DFT results

As measured, unstrained AgAlO2 (R-3m) has an optical gap of 3.6 eV (powder, diffuse reflectance).
Q: What does DFT-HSE06 give for delafossite AgAlO2 (R-3m) (-0.8% uniaxial strain along [1-100])?
A: The theoretical E_g is 2.85 eV.

Q: What does mBJ give for ordered MgMo0.75W0.25N2 (Imm2) (-1% biaxial strain in the (001) plane)?
A: The theoretical E_g is 0.83 eV.

Q: What does PBEsol+D3(BJ) give for ordered Zn0.8Hg0.2Se0.2Te0.8 (P1) (+2.4% biaxial strain in the (001) plane)?
A: The theoretical E_g is 0.39 eV.

Q: What does N12-SX give for ordered LiBa0.5Sr0.25Ca0.25P (C2/m) (+1.5% uniaxial strain along [100])?
A: The theoretical E_g is 1.58 eV.